Calculated properties

Calculations on tetragonal PbTiO3 (P4mm) with LAK (remark: doubtful: it includes the strain energy of another functional's geometry) yield an energy relative to the Pm-3m structure of -27.06 meV/atom.
With revPBE+D3(BJ)-ATM, we obtain for B1 lanthanum antimonide (+1% biaxial strain in the (001) plane) a lowest optical phonon at the zone centre (negative if imaginary) of 120.3 cm⁻¹.
Calculations on InGa3P3As (P3m1) with AM05 yield a calculated smallest direct gap of 0.751 eV.
Calculations on aluminum nitride (+1.6% uniaxial strain along [11-20]) with GW (G0W0@LDA) yield a calculated smallest direct gap of 5.716 eV. As measured, unstrained AlN (adamantine, P63mc) has a band gap of 6.2 eV (300 K).
With optB86b-vdW, we obtain for romarchite (tin monoxide) a volume of 18 Å³ per atom. In the lab, it shows a volume of 17.46 Å³/atom (diffraction).
With MACE-MPA-0 (machine-learned potential), we obtain for cubic Ga2PtLi (Fm-3m, No. 225) (remark: without LO-TO splitting) a highest zone-center phonon of 320 cm⁻¹.
Calculations on Pt3Al (Pm-3m) with PBEsol yield a lowest optical phonon at the zone centre (negative if imaginary) of 103.2 cm⁻¹.
With PBE, we obtain for α-titanium an elastic constant C13 of 77.02 GPa, an elastic constant C33 of 190.3 GPa, an elastic constant C44 of 41.74 GPa, a Poisson's ratio (Hill average) of 0.333, a longitudinal speed of sound in a polycrystal of 6.094 km/s and a transverse speed of sound in a polycrystal of 3.047 km/s. Experiment gives Ti (P63/mmc) a C13 of 69 GPa (hcp), a C33 of 181 GPa (hcp), a C44 of 46.7 GPa (hexagonal, single crystal, 293 K), a Poisson's ratio of 0.32 (298 K), a longitudinal speed of sound of 6.07 km/s (polycrystal, 295 K) and a transverse speed of sound of 3092 m/s (hcp, polycrystal).